Q: What does DFT-r2SCAN give for Ir$_{2}$CuMg (#35)?
A: The ρ is 13.66 g/cc, the ⟨d$_{NN}$⟩ is 2.675 Å and the mean interatomic distance between magnesium and its 12 nearest neighbouring atoms is 2.774 Å.

Q: What does DFT-PBEsol give for 2H-barium nickel trioxide (P6_3/mmc, No. 194) (+1% (0001) biaxial strain)?
A: The lowest ω$_{opt}$(Γ) (< 0 if imaginary) is -27.68 cm-1.

Q: What does rVV10 give for InAsS$_{3}$ (#12)?
A: The lowest ω$_{opt}$(Γ) (< 0 if imaginary) is -104.9 cm-1.

Task: estimate the r2SCAN+D4 result for Ga$_{2}$Al$_{2}$In$_{3}$P$_{7}$ (#44) (remark: doubtful: it includes the strain energy of another functional's geometry).
Answer: E$_{mix}$ (ref. Ga$_{2}$Al$_{5}$P$_{7}$ and Ga$_{2}$In$_{5}$P$_{7}$, both Imm2) 1.607 meV atom⁻¹

Task: estimate the HISS result for Ag$_{5}$Al (#123).
Answer: lowest ω$_{opt}$(Γ) (< 0 if imaginary) 58.80 cm-1

Q: What does DFT-PBEsol give for TiNb$_{5}$N$_{6}$ (#155)?
A: The bulk modulus B$_{0}$ is 326 GPa.

Q: What does LAK give for In$_{5}$PAs$_{3}$Sb (#44)?
A: The hole eff. mass (directional harmonic avg.) is 0.097 mₑ.

Task: estimate the MACE-MPA-0 (machine-learned potential) result for LaEr$_{2}$Al (#123) (remark: without LO-TO splitting).
Answer: ω$_{max}$(Γ) 219 cm-1

Task: estimate the HSE06+D3(BJ) result for IrGeSe$_{4}$ (#2).
Answer: calculated VBM–CBM gap 0.00 eV

Q: What does DFT-PBEsol give for SrCd2PtPb (I4mm) (on the lattice of SrMg2PtPb)?
A: The density of states within about 0.2 eV of the Fermi energy is 0.533 states/eV per atom.

Q: What does DFT-r2SCAN give for ZrNbGa$_{2}$Sb$_{2}$ (#99)?
A: The cell volume per atom is 20.5 Å3/atom.

Task: estimate the DFT-r2SCAN result for Sc$_{3}$ZrCu$_{2}$ (#123) (+1.2% (001) biaxial strain).
Answer: cell length a 3.264 Å, unit-cell edge length c 10.96 Å, ρ 5.020 g/cc, ⟨d$_{NN}$⟩ 2.884 Å, distance from copper to the closest atom in its first coordination shell 2.813 Å and longest Cu–X distance (X = first-shell neighbor) 2.820 Å

Task: estimate the DFT-PBEsol result for ordered Cd$_{0.25}$Zn$_{0.75}$Se (#160) (+2.4% biaxial strain in (11-20), no Poisson relaxation).
Answer: lowest ω$_{opt}$(Γ) (< 0 if imaginary) 35.77 cm-1

Task: estimate the PET-MAD-S 1.6 (machine-learned potential) result for TaTi$_{2}$Si$_{3}$C$_{6}$ (#156).
Answer: formation energy per atom -0.23 eV per atom

Task: estimate the DFT-PBEsol result for RuAl$_{7}$ (#2).
Answer: bulk modulus B$_{0}$ 115 GPa

Q: What does DFT-PBEsol give for Ga$_{3}$BSb$_{4}$ (#160)?
A: The density of states within about 0.2 eV of the Fermi energy is 0.043 states/eV per atom.

Measurements on Ta2O5 (Amm2) at ambient pressure find a band gap of 4.0 eV (powder, diffuse reflectance).
Q: What does DFT-PBEsol give for Ta$_{2}$O$_{5}$ (#65) (9 GPa)?
A: The calculated lowest direct bandgap is 2.742 eV.

Q: What does r2SCAN+SOC give for Ta$_{2}$CSi (#31)?
A: The formation energy per atom is -0.41 eV per atom.

Task: estimate the rSCAN result for MgPt$_{6}$Ag (#225).
Answer: cell volume per atom 15.5 Å3/atom

Q: What does DFT-r2SCAN give for NbAg4 (I4/m) (-2% biaxial strain in the (001) plane)?
A: The strain perpendicular to the (001) plane is 2.843 %.

Q: What does DFT-PBEsol give for Sc$_{4}$SnO$_{8}$ (#12) (same cell size and shape as Sc$_{4}$GeO$_{8}$) (remark: without LO-TO splitting)?
A: The ω$_{max}$(Γ) is 733 cm-1.

Task: estimate the mBEEF result for CdInAlO$_{4}$ (#74).
Answer: calculated VBM–CBM gap 2.21 eV

Q: What does PBEsol+DMFT give for T′-La$_{2}$CuO$_{4}$ (-1% (001) biaxial strain)?
A: The largest persistent d-electron local moment in the paramagnet is 0.166 μB, the largest instantaneous d-shell moment m$_{inst}$ is 0.744 μB and the QP mass enhancement is 1.546.

Task: estimate the DFT-HSE06 result for Fr$_{2}$AsOCl$_{4}$F (#107) (remark: doubtful).
Answer: cell length a 7.172 Å

Q: What does DFT-r2SCAN give for NbTa$_{5}$ (#65)?
A: The cell volume per atom is 18.1 Å3/atom.

Q: What does DFT-PBEsol give for CaPdGa$_{2}$Sn (#107) (same cell size and shape as CaPdGa$_{2}$Ge)?
A: The density of states within about 0.2 eV of the Fermi energy is 0.330 states/eV per atom.

Task: estimate the DFT-r2SCAN result for K$_{3}$RbZnAs$_{2}$ (#160).
Answer: ρ 2.643 g/cc, ⟨d$_{NN}$⟩ 2.923 Å, cell length a 5.829 Å, unit-cell edge length c 26.78 Å and ⟨d$_{NN}$⟩ (Zn site, 2-fold coordination) 2.288 Å

Q: What does DFT-PBEsol give for Mg$_{3}$Zn$_{3}$SiO$_{8}$ (#12)?
A: The cell volume per atom is 9.8 Å3/atom.

Task: estimate the DFT (LDA) result for CaZrBi2 (R-3m).
Answer: density of states within about 0.2 eV of the Fermi energy 0.285 states/eV per atom and mean carrier speed at the Fermi energy 5.322 10⁵ m/s

Task: estimate the vdW-DF-cx result for W2SeS2Te (Cm) (+1% uniaxial strain along [001]).
Answer: calculated VBM–CBM gap 0.45 eV

Task: estimate the DFT (LDA) result for MgPb3S2Se2 (R3m).
Answer: calculated lowest direct bandgap 0.418 eV

Q: What does MVS give for Ba$_{2}$CaMgZn$_{2}$Se$_{6}$ (#12)?
A: The hole eff. mass (directional harmonic avg.) is 0.604 mₑ.